{"formula": "CsRbLiI₃", "sg": "Cmcm, No. 63", "xc": "r2SCAN", "bulk modulus B0 [GPa]": 12}
{"formula": "K3Fe2O3(PO4)", "sg": "P1", "xc": "PBE", "largest local moment [Bohr magnetons]": 3.21, "saturation magnetization [T]": 0.00, "ferromagnetic stabilization energy relative to the lowest competing magnetic order [meV per magnetic atom]": -618}
{"formula": "Cs₂Pt₃Se₄", "sg": "Fmmm, No. 69", "xc": "HSE06", "theoretical band gap [eV]": 2.2}
{"formula": "RaAuH₃", "sg": "P4/mbm, No. 127", "xc": "r2SCAN", "average volume per atom [Å3/atom]": 15}
{"formula": "B₄CN₃", "sg": "P-43m, No. 215", "xc": "r2SCAN", "theoretical band gap [eV]": 0.0}
{"formula": "NaCuSe₂", "sg": "Pnnm, No. 58", "xc": "HSE06", "theoretical band gap [eV]": 0.9}
{"formula": "LuCu₄In", "sg": "F-43m, No. 216", "xc": "r2SCAN", "magnetization M [μB/atom]": 0.0}
{"formula": "1H-CaAlSi", "sg": "P-6m2", "xc": "r²SCAN+rVV10", "average volume per atom [Å3/atom]": 22}
{"formula": "delafossite CuAlO2", "sg": "R-3m", "xc": "PBE", "formation energy per atom [eV per atom]": -2.0}
{"formula": "Ti2ZnN", "sg": "P63/mmc", "case": "compare: structure", "xc": "PBEsol", "PBEsol equilibrium volume [Å3/atom]": 12.75, "E_form at the PBEsol level [eV per atom]": -1.137}
{"formula": "defect chalcopyrite MnGa₂S₄", "xc": "r2SCAN", "magnetization M [μB/atom]": 0.0}
{"formula": "Cs2CoPdF6", "sg": "P4/mmm", "xc": "r²SCAN+U", "mass per unit volume [g/cm3]": 5.68, "formation energy with respect to competing phases [meV per atom]": 18}
{"formula": "RhPt2Al2", "sg": "P4/mmm", "xc": "r2SCAN", "average volume per atom [Å3/atom]": 14}
{"formula": "FeAsO₄", "sg": "I4₁md, No. 109", "xc": "a learned potential, harmonic, on a structure that the potential relaxed and DFT didn't", "frequency of the softest zone-centre optic mode with a machine-learning interatomic potential (negative when imaginary) [cm⁻¹]": 145, "highest zone-centre mode wavenumber from an ML force field neglecting LO/TO splitting [cm⁻¹]": 864, "lowest phonon frequency at cell-doubling wavevectors from a machine-learning potential (negative if imaginary) [cm⁻¹]": 104, "wavenumber of the largest imaginary mode from a machine-learned force field (written as negative, 0 if absent) [cm⁻¹]": 0, "maximum phonon frequency (machine-learning potential) [cm⁻¹]": 864, "average phonon frequency from a machine-learning interatomic potential [cm⁻¹]": 431}
{"formula": "Cs₃CuZn₂As₃", "sg": "P-62m, No. 189", "case": "NM calculation", "xc": "r²SCAN+rVV10", "average volume per atom [Å3/atom]": 29}
{"formula": "NaRh₂H₇", "sg": "I4/mmm, No. 139", "xc": "r2SCAN", "formation energy per atom [eV per atom]": 0.0}
{"formula": "CeNi₄Sn", "sg": "F-43m, No. 216", "xc": "r2SCAN", "largest local moment [Bohr magnetons]": 0.30, "saturation magnetization [T]": 0.11, "spin polarization ratio at the Fermi energy (absolute value) [%]": 11, "ferromagnetic stabilization energy relative to the lowest competing magnetic order [meV per magnetic atom]": 7}
{"formula": "BiF5", "sg": "P4bm", "xc": "r²SCAN+D4", "magnetization M [μB/atom]": 0.0}
{"formula": "Ti₄AlSnC₂", "sg": "P-6m2, No. 187", "xc": "r2SCAN", "formation energy per atom [eV per atom]": -0.8}
{"formula": "NaRh₂O₃(OH)", "sg": "P2₁/m, No. 11", "case": "NM calculation", "xc": "r2SCAN", "formation energy per atom [eV per atom]": -1.2}
{"formula": "BaSrBeP₂", "sg": "C2/m, No. 12", "xc": "r2SCAN", "formation energy per atom [eV per atom]": -1.1}
{"formula": "Sc₃CNHCl", "sg": "P2/m, No. 10", "xc": "a learned potential, on a structure that the potential relaxed and DFT didn't", "volume after relaxation with a machine-learning interatomic potential instead of DFT [Å3/atom]": 13.25, "E_f (MLIP energy and geometry, not DFT-relaxed) [eV per atom]": -1.483, "MLIP energy above competing phases (MLIP-relaxed structure, no DFT relaxation) [meV per atom]": 33}
{"formula": "BaSrI4", "sg": "P2/m", "xc": "r²SCAN+rVV10", "mass per unit volume [g/cm3]": 4.21, "formation energy with respect to competing phases [meV per atom]": 65, "cohesive energy [eV per atom]": 3.62}
{"formula": "Li₂CrTiO₄", "sg": "Imma, No. 74", "xc": "r²SCAN+U", "formation energy per atom [eV per atom]": -2.6}
{"formula": "Cs₂PtBr₆", "sg": "Fm-3m, No. 225", "case": "NM calculation", "xc": "PBE", "average volume per atom [Å3/atom]": 38}
{"formula": "Cs2HgZnF6", "sg": "Fm-3m", "xc": "r2SCAN", "average volume per atom [Å3/atom]": 17}
{"formula": "(221) CePt₃ surface", "sg": "Pm-3m, No. 221", "xc": "r2SCAN", "surface formation energy [J/m^2]": 1.6}
{"formula": "CsKBi₄", "sg": "P-6m2, No. 187", "xc": "r2SCAN", "mass per unit volume [g/cm3]": 7.39, "formation energy with respect to competing phases [meV per atom]": 29, "cohesive energy [eV per atom]": 2.10, "total DOS at the Fermi energy [per eV per atom]": 0.48}
{"formula": "P", "sg": "P6/mmm, No. 191", "xc": "r²SCAN+rVV10", "theoretical band gap [eV]": 0.0, "observed": "P (black phosphorus, Cmce): band gap 0.31 eV (single crystal, literature experiment)"}
{"formula": "Li₄BrCl₃", "sg": "I-42m, No. 121", "xc": "r²SCANh", "theoretical direct gap Eg^dir [eV]": 6.93, "mass per unit volume [g/cm3]": 2.07}
{"formula": "MnRhH₃", "sg": "R-3c, No. 167", "xc": "r2SCAN", "average volume per atom [Å3/atom]": 8}
{"formula": "BaMnIrO₆", "sg": "P312, No. 149", "xc": "r2SCAN", "largest local moment [Bohr magnetons]": 2.40, "saturation magnetization [T]": 0.00}